Simulation summary

* KCo3Sn3 intermetallic (Pmmn, No. 59): DFT (PBE) magnetic moment 0.33 μB/atom
* TaCo2 intermetallic (Fd-3m, No. 227), with the lattice vectors of HfCo2: DFT-LDA magnetic moment 0.21 μB/atom
* Mn2Co3Ni3 intermetallic (P-4m2, No. 115), uniaxial strain ε = +2% along [001]: DFT (PBE) magnetic moment 1.32 μB/atom
* cobalt nickel tungsten oxide (CoNi2WO6) (R3, No. 146), under 6 GPa pressure: HSE03 magnetic moment 0.30 μB/atom
* Sr2HfRuO6 (P4/mmm): rVV10 magnetic moment 0.21 μB/atom
* chromium dibromide (P42/mnm, No. 136): r2SCAN meta-GGA magnetic moment 1.33 μB/atom
* MnFePtPd intermetallic (P4mm, No. 99), with the lattice vectors of MnFePtNi: DFT (PBEsol) magnetic moment 0.00 μB/atom
* Na2B2MnO6 (R-3): PBE+U magnetic moment 0.27 μB/atom
* lanthanum orthoferrite (Pnma, No. 62), (010)-plane biaxial strain: +2.25%, cell clamped out of plane: DFT (PBEsol) magnetic moment 0.64 μB/atom [lab value: unstrained LaFeO3 (orthorhombic perovskite, Pnma): saturation moment per atom 0.0088 μB (single crystal, in a saturating field, weak ferromagnetic moment of canted antiferromagnet, bulk)]
* PbCaFeNbO6 (F-43m, No. 216): AM05 (remark: not the ground state) magnetic moment 0.48 μB/atom
* cubic perovskite ETO, (110) biaxial strain, ε = -2.4%: DFT (PBEsol) magnetic moment 1.36 μB/atom [lab value: unstrained EuTiO3 (perovskite, slightly tetragonal at low temperature, I4/mcm): saturation moment per atom 1.346 μB (powder, SQUID magnetometry)]
* cesium manganese titanium fluoride (Cs2Mn3TiF12) (R-3m, No. 166): r2SCAN meta-GGA magnetic moment 0.28 μB/atom
* Mn3Fe3O8 (R-3m): DFT (PBEsol) (remark: not the ground state) magnetic moment 1.79 μB/atom
* gold nickel fluoride (Au2NiF5) (Cmcm, No. 63): r2SCAN meta-GGA magnetic moment 0.00 μB/atom
* vanadium ruthenium nickel silicide (VRuNiSi) (I-4m2, No. 119), under 16 GPa pressure: DFT (PBE) magnetic moment 0.29 μB/atom
* tetragonal SRO (I4/mcm, No. 140), (110) biaxial strain, ε = +1.5%: SCAN magnetic moment 0.40 μB/atom [lab value: unstrained SrRuO3 (perovskite): saturation moment per atom 0.32 μB (approximate, ground state)]
* TiNiAl2 (Fm-3m), at 4.5 GPa: DFT (PBE) (remark: doubtful) magnetic moment 0.00 μB/atom
* hcp nickel (P63/mmc, No. 194): DFT (PBEsol) magnetic moment 0.64 μB/atom [lab value: Ni (Fm-3m): saturation moment per atom 0.606 μB (at absolute zero)]
* cesium bismuth iron oxide (Cs2Bi2Fe2O7) (P-3m1, No. 164): PBE+U magnetic moment 0.00 μB/atom
* ordered Na0.5Li0.5MnS2 (Pm, No. 6), (001) biaxial strain, ε = -4.5%: DFT (PBE) magnetic moment 1.00 μB/atom
* strontium scandium cobalt oxide (Sr3ScCoO6) (R-3c, No. 167): r2SCAN meta-GGA magnetic moment 0.00 μB/atom
* Co3NiSiGe (P3m1, No. 156): DFT-LDA magnetic moment 0.07 μB/atom
* lead ruthenium oxide (PbRuO3) (Pm-3m, No. 221), under 10 GPa pressure: LDA (VWN) magnetic moment 0.18 μB/atom
* rhenium ditelluride, two-dimensional (2D) nanosheet, with the lattice vectors of WTe2: DFT (PBEsol) magnetic moment 0.29 μB/atom